Calculated properties

Calculations on CuO (space group P4_2/mmc, No. 131) (-3% biaxial strain in the (001) plane) with DFT (PBE) yield a unit-cell edge length a of 2.857 Å, a cell length c of 5.287 Å, a D_calc of 6.122 g/cm3, an avg. NN distance rNN of 1.946 Å, a shortest Cu–neighbor distance in the first coordination shell of 1.946 Å and a distance from copper to the furthest atom in its first coordination sphere of 1.946 Å. Measurements on unstrained CuO (tenorite, C2/c) find a density of 6.51 g/cm³ (calculated from unit cell).

With DFT-LDA, we obtain for 2H-SnS2 (-1.6% biaxial strain in the (0001) plane) a ΔE vs. the undeformed cell of 5.573 meV per atom and a mean biaxial stress (tension positive) of -2.671 GPa.

With SCAN, we obtain for ordered Sn0.125Ge0.25Si0.625 (space group P3m1, No. 156) (at 4 GPa) a DOS within ~0.2 eV of EF of 0.109 states/eV per atom.

With SCAN, we obtain for Hf2WTiO8 (space group C2/m, No. 12) (-0.8% biaxial strain in the (010) plane) (remark: doubtful) a DOS within ~0.4 eV of EF of 0.525 states/eV per atom.

Calculations on Rb3AuO2 (space group R-3c, No. 167) with SevenNet-0 (machine-learned potential) yield an atomic volume of 27 A^3/atom.

Calculations on C (space group Fd-3m) with r2SCAN meta-GGA yield an atomic volume of 6 A^3/atom. As measured, it has a volume of 5.67 Å³/atom (313 K, diffraction).

Calculations on BiSbTe3 (space group R3m, No. 160) (+1.5% uniaxial strain along [1-100]) with PET-OMAD-S+D3(BJ) (machine-learned potential) yield an atomic volume of 31 A^3/atom.

Calculations on MnFe2Pt4Ni5 (space group P4mm, No. 99) with PET-OMat-S (machine-learned potential) yield an atomic volume of 13 A^3/atom.

Calculations on Fe3Co5 (space group Pm) with DFT (PBEsol) yield a DOS within ~0.2 eV of EF of 0.764 states/eV per atom, a spin polarization near EF of -50.98 % and a largest atomic spin magnetic moment of 2.594 Bohr magnetons.

With r2SCAN meta-GGA, we obtain for InAuSe (space group P4/mmm, No. 123) (remark: doubtful) a DOS within ~0.2 eV of EF of 0.461 states/eV per atom and an average Fermi velocity of 6.632 10⁵ m/s.

Calculations on HfO2 (space group P42/nmc) with MS2 (remark: doubtful: it includes the strain energy of another functional's geometry) yield a ΔEf of -3.5 eV atom⁻¹. Experiment gives HfO2 (phase not stated) a formation enthalpy of -1113.7 kJ/mol.

Calculations on Fe2Co3Ni3 (space group P4mm, No. 99) (-2.25% uniaxial strain along [110]) with DFT (PBEsol) yield a magnetization M of 1.4 μ_B/atom.

Calculations on LiAuSb (space group P4/nmm, No. 129) (-3% biaxial strain in the (100) plane, other dimensions held) with DFT (PBEsol) yield a DOS within ~0.2 eV of EF of 0.454 states/eV per atom, a ΔE vs. the undeformed cell of 13.64 meV per atom and a mean biaxial stress (tension positive) of -3.426 GPa.

With DFT (PBE), we obtain for PdFe3 (space group C2/m, No. 12) (remark: not the ground state) a computed Eg of 0.0 eV.

Calculations on a sheet of NiO (+1% biaxial strain in its plane) with rigid-ion Morse (force field) yield a ΔE vs. the undeformed cell of 4.110 meV per atom and an avg. in-plane σ2D (tension > 0) of 1.590 N/m.

Calculations on ordered Mg0.5Hg0.5S (space group R3m, No. 160) (-1.2% biaxial strain in the (0001) plane) with PET-OMAD-S (machine-learned potential) yield a ΔE vs. the undeformed cell of 2.054 meV per atom and a mean biaxial stress (tension positive) of -1.145 GPa.